First-principles data

| Crystal | Space group | Case | Theory | Atomic volume [Å^3/atom] | experiment |
|---|---|---|---|---|---|
| monoclinic Cr2TiS4 (chromium titanium sulfide) | C2/m, #12 | +2% axial strain in the [001] direction | SevenNet-0 (machine-learned potential) | 17.1 | - |
| trigonal PbTi2SiO8 | P3m1, #156 | P = 3 GPa | LDA | 22.6 | - |
| orthorhombic CSi7 | Pmm2, #25 | P = 2 GPa | r2SCAN | 17.0 | - |
| cubic BN | F-43m, #216 | - | AM05 | 5.9 | volume = 5.91 Å³/atom (diffraction) |
| orthorhombic ordered Sn0.125Si0.375Ge0.5 | Amm2, #38 | - | PBEsol | 23.1 | - |
| monoclinic TiSn3S4Se4 | C2/m, #12 | - | PET-OMat-S (machine-learned potential) | 25.2 | - |
| CuAu-ordered In0.5Ga0.5Sb | - | - | MACE-MPA-0 (machine-learned potential) | 32.9 | - |
| CuPt-ordered In0.5Al0.5P | R3m, #160 | - | PET-OMAD-S (machine-learned potential) | 22.8 | - |
| InGaAlN3 | Cmc21 | at 10 GPa | MACE-MPA-0 (machine-learned potential) | 11.9 | - |
| orthorhombic ordered Ga0.125Al0.875N | Pmm2, #25 | +1% axial strain in the [001] direction | PET-MAD-S 1.6 (machine-learned potential) | 10.6 | - |
| cubic PbZrO3 | - | - | PBE | 14.7 | PbZrO3 (Pbam): volume = 14.25 Å³/atom (300 K, diffraction) |
| orthorhombic Ga2AlAs3 (gallium aluminum arsenide) | Imm2, #44 | biaxially strained by +4.5% in the (001) plane | AM05 | 23.9 | - |
| rhombohedral NaICl2 | R-3m, #166 | - | PBE | 31.7 | - |
| hexagonal Cs3CuO (cesium copper oxide) | P63/mmc, #194 | +1% axial strain in the [1-100] direction | AM05 | 41.2 | - |
| tetragonal CaSn2ZnSe4 (calcium tin zinc selenide) | P4mm, #99 | P = 1 GPa | rev-vdW-DF2 | 25.2 | - |
| trigonal InAl2P3 (indium aluminum phosphide) | P3m1, #156 | -1% axial strain in the [1-100] direction | AM05 | 22.1 | - |
| orthorhombic AgCuIn2 intermetallic | Pmm2, #25 | P = 8 GPa | MACE-MPA-0 (machine-learned potential) | 18.2 | - |
| monoclinic CdPbSi2O7 | C2, #5 | - | PBEsol | 12.6 | - |
| Zr2HF | P-4m2 | - | PBEsol | 14.0 | - |
| L10 FePt | - | biaxially strained by +0.5% in the (001) plane | MEAM (force field) | 13.4 | unstrained FePt (P4/mmm): volume = 13.70 Å³/atom (diffraction) |
| rhombohedral Au4InBi intermetallic | R3, #146 | -3% axial strain in the [0001] direction | PBEsol | 20.1 | - |
| In4TeSeS2 | P3m1 | +1.5% biaxial strain in the (0001) plane | MACE-MPA-0+D3(BJ) (machine-learned potential) | 30.4 | - |
| tetragonal ordered SrHf0.5Ti0.5O3 | P4/mmm, #123 | +1% axial strain in the [100] direction | PBEsol | 12.9 | - |
| tetragonal KGdIr2Se6 (potassium gadolinium iridium selenide) | P4/mmm, #123 | - | PET-OMat-S (machine-learned potential) | 23.8 | - |
| trigonal SnSi5C3Ge3 | P3m1, #156 | - | PBEsol | 15.0 | - |
| HfZrO4 | R-3m | - | MACE-MPA-0 (machine-learned potential) | 11.2 | - |
| tetragonal ordered In0.25Ga0.25Al0.5P | P-4m2, #115 | - | r2SCAN | 21.7 | - |
| tetragonal MgSnO2 (magnesium tin oxide) | P4mm, #99 | P = 4 GPa | r2SCAN+D3(BJ) | 15.3 | - |
| tetragonal CaCdHg6S8 (calcium cadmium mercury sulfide) | P-42m, #111 | P = 2 GPa | PBE | 26.4 | - |
| orthorhombic TiNbGe2 (titanium niobium germanide) | Cmmm, #65 | P = 7.5 GPa | PBE | 15.8 | - |
| rhombohedral LiCuBi2S6 (lithium copper bismuth sulfide) | R3, #146 | biaxially strained by -1.2% in the (0001) plane | PBEsol | 20.8 | - |
| Zn4Ta2O9 | P-3c1 | -1% biaxial strain in the (0001) plane | LDA | 10.5 | - |